As measured, ZnP2O6 (Cc) has a = 7.635, b = 7.608, c = 16.335 Å (single crystal, 293 K, single-crystal X-ray diffraction, on the paper's own axes). As measured, unstrained ZnP2O6 (amorphous) has a density of 2.88 g/cm³ (melt-quenched glass). DFT (PBEsol) predicts that β-ZnP$_2$O$_6$ (+0.5% [010] uniaxial strain) has a lattice constant a of 7.673 Å, a lattice constant b of 7.703 Å, a lattice constant c of 16.43 Å, a density of 3.056 g/cm³, a mean distance to the nearest neighbour of 1.563 Å and a shortest distance from P to its first shell of neighbours of 1.488 Å. PBE+D3(BJ) gives ordered W$_{0.75}$Mo$_{0.25}$S$_{1.75}$Se$_{0.25}$ (space group #156) a lattice constant a of 3.168 Å, a lattice constant c of 24.40 Å, a density of 7.447 g/cm³ and a mean distance to the nearest neighbour of 2.417 Å. In experiments on IrLaSi3 (I4mm), a = 4.278, c = 9.831 Å (BaNiSn3 type, powder x-ray diffraction). DFT (PBE) predicts that IrLaSi$_3$ (space group #107) has a lattice constant a of 4.299 Å, a lattice constant c of 9.892 Å, a density of 7.544 g/cm³ and a mean distance to the nearest neighbour of 2.550 Å. DFT (PBE) gives Ag3CuNi2Sn2 (space group P-4m2) a lattice constant a of 4.340 Å, a lattice constant c of 6.915 Å, a density of 9.460 g/cm³, a mean distance to the nearest neighbour of 2.746 Å, a shortest distance from Sn to its first shell of neighbours of 2.717 Å and a longest distance from Sn to its first shell of neighbours of 3.283 Å. DFT-LDA gives WHfO$_4$ (space group #14) (-0.5% [010] uniaxial strain) a lattice constant a of 5.673 Å, a lattice constant b of 4.782 Å, a lattice constant c of 5.713 Å, a density of 10.20 g/cm³, a mean distance to the nearest neighbour of 1.996 Å and a shortest distance from Hf to its first shell of neighbours of 2.034 Å. DFT (PBEsol) gives Ni$_2$ZnO$_4$ (space group #227) (spin-polarized, FM) a lattice constant a of 8.159 Å, a density of 6.036 g/cm³ and a mean distance to the nearest neighbour of 1.939 Å. DFT (PBEsol) predicts that Suzuki phase CdNa$_6$Cl$_8$ has a lattice constant a of 11.20 Å, a density of 2.523 g/cm³ and a mean distance to the nearest neighbour of 2.720 Å. DFT (PBEsol) predicts that FePtPdNi (space group Pmmm) (+1% uniaxial strain along [010]) has a lattice constant a of 3.612 Å, a lattice constant b of 3.834 Å, a lattice constant c of 3.799 Å, a density of 13.13 g/cm³, a mean distance to the nearest neighbour of 2.621 Å and a shortest distance from Pt to its first shell of neighbours of 2.621 Å.